Computed values

Sn2Te3 in R-3m
functional: r2SCAN+rVV10
lattice parameter a: 4.252 Å
c lattice constant: 30.25 Å

Cu2CdGeTe4 in I-42m, Ni substituting for Cu, 1 in 8
functional: DFT-r2SCAN
lattice parameter a: 6.153 Å
c lattice constant: 12.05 Å
mean distance between the dopant and its 4 nearest neighbours: 2.491 Å
ΔV_atom/V_atom: -0.515 %

Ga3B2P5 in R3m, Zn substituting for Ga (site 3 of 3), 1 in 9
functional: DFT-r2SCAN
lattice parameter a: 3.576 Å
c lattice constant: 44.95 Å
mean distance between the dopant and its 4 nearest neighbours: 2.280 Å
ΔV_atom/V_atom: -0.821 %

anti-ReO3-type sodium nitride
functional: DFT-r2SCAN
lattice parameter a: 4.705 Å
experiment: a = 4.725 Å (293 K, diffraction)

Cu6NiZn in P4/mmm, silver on the copper site (AgCu) (site 1 of 2), on 1 of 24 sublattice sites
functional: DFT-r2SCAN
lattice parameter a: 5.108 Å
c lattice constant: 3.587 Å
mean distance between the dopant and its 12 nearest neighbours: 2.606 Å
ΔV_atom/V_atom: 1.689 %

AsSeCl, sheet
functional: DFT-PBEsol
lattice parameter a: 3.690 Å
vertical distance between the top and bottom atoms: 3.068 Å

InGaPAs in P2, Pb substituting for In (site 1 of 2), 1 in 6
functional: DFT-r2SCAN
lattice parameter a: 5.794 Å
unit cell dimension b: 5.887 Å
c lattice constant: 9.142 Å
mean distance between the dopant and its 4 nearest neighbours: 2.719 Å
ΔV_atom/V_atom: 2.058 %

CoIr2Ru3 in P-3m1, platinum on the iridium site (PtIr), doped with 5.56% platinum
functional: DFT-PBEsol
lattice parameter a: 2.661 Å
c lattice constant: 12.90 Å
mean distance between the dopant and its 12 nearest neighbours: 2.695 Å
ΔV_atom/V_atom: 0.121 %